Calculated properties

| formula | space group | case | theory | remark | result | measured |
|---|---|---|---|---|---|---|
| N4 Ta1 W3 | Amm2, No. 38 | +1% biaxial strain in the (001) plane | GGA-PBE | - | average DOS within approximately ±0.2 eV of the Fermi level 0.486 states/eV per atom; strain energy per atom 4.698 meV/atom; mean in-plane normal stress in the tension-positive convention 7.220 GPa | - |
| Cd3 Ga2 Pt3 | Pmm2, No. 25 | +1.6% uniaxial strain along [001] | r2SCAN+rVV10 | - | average DOS within approximately ±0.2 eV of the Fermi level 0.310 states/eV per atom | - |
| Al2 Ba1 O6 Zr1 | P4/mmm, No. 123 | at 10 GPa | GGA-PBEsol | - | a-axis length 3.691 Å; lattice constant c 7.340 Å; calculated density 6.286 g/cm^3; average nearest-neighbour interatomic distance 1.972 Å; shortest center-to-vertex distance in the O coordination polyhedron 1.791 Å; maximum first-shell O–neighbour separation r_max 1.879 Å | - |
| Si2 Sn1 | P6/mmm, No. 191 | - | PW91 | - | average DOS within approximately ±0.2 eV of the Fermi level 0.563 states/eV per atom; average v_F 10.82 10⁵ m/s | - |
| hexagonal La2O2S | P-3m1 | -1.2% biaxial strain in the (11-20) plane | HSE06@PBE | - | calculated direct gap E_g,dir 4.891 eV | - |
| Sc2AlN3 | Imm2 | on the lattice of In2AlN3 | GGA-PBEsol | - | average nearest-neighbour interatomic distance 2.007 Å; ⟨d_NN⟩ (Sc site, 4-fold coordination) 2.120 Å | - |
| C5 Ti4 W1 | R3̄m, No. 166 | +3% biaxial strain in the (10-10) plane | r2SCAN+rVV10 | - | volume per atom 10.6 Å3/atom | - |
| 3C-SiC | F-43m | - | PET-OMat-S+D3(BJ) (machine-learned potential) | - | volume per atom 10.3 Å3/atom | volume = 10.35 Å³/atom (diffraction) |
| Ge1 Si11 | P3m1, No. 156 | - | MACE-MPA-0 (machine-learned potential) | - | volume per atom 20.6 Å3/atom | - |
| As1 B2 N1 | P6̄m2, No. 187 | - | rev-vdW-DF2 | doubtful | formation energy from the elements 0.62 eV/atom | - |
| Au1 Cl2 Cu1 O4 | - | freestanding sheet | HSE | - | calculated E_gap 1.83 eV | - |
| Ba2Zn3As2O2 | I4/mmm | -1.5% biaxial strain in the (100) plane | GGA-PBEsol | - | lattice constant c 19.23 Å; calculated density 6.575 g/cm^3; average nearest-neighbour interatomic distance 2.407 Å; shortest center-to-vertex distance in the O coordination polyhedron 2.044 Å; maximum first-shell O–neighbour separation r_max 2.097 Å; out-of-plane strain normal to (100) 1.066 % | unstrained Ba2Zn3As2O2 (I4/mmm): c = 19.713 Å |
| CuWO₄ (copper tungstate) | P1̄, No. 2 | -1% uniaxial strain along [010] | GGA-PBE | - | a-axis length 4.865 Å; unit-cell parameter b 4.890 Å; lattice constant c 6.088 Å; calculated density 7.279 g/cm^3; average nearest-neighbour interatomic distance 1.867 Å; shortest center-to-vertex distance in the O coordination polyhedron 1.793 Å | CuWO4 (triclinic cuproscheelite, P-1): a = 4.709, b = 5.845, c = 4.884 Å (powder x-ray diffraction, on the paper's own axes); unstrained CuWO4 (P-1): density = 7.5 g/cm³ (298 K) |
| ZrTa2TiSi4 | Pmm2 | - | GGA-PBEsol | doubtful | volume per atom 15.8 Å3/atom | - |
| BiSb3Te6 | - | sheet | revPBE | - | calculated direct gap E_g,dir 0.688 eV | - |
| ZnSiN₂ (zinc silicon nitride) | P3m1, No. 156 | at 3 GPa | HSE | - | calculated direct gap E_g,dir 1.936 eV | - |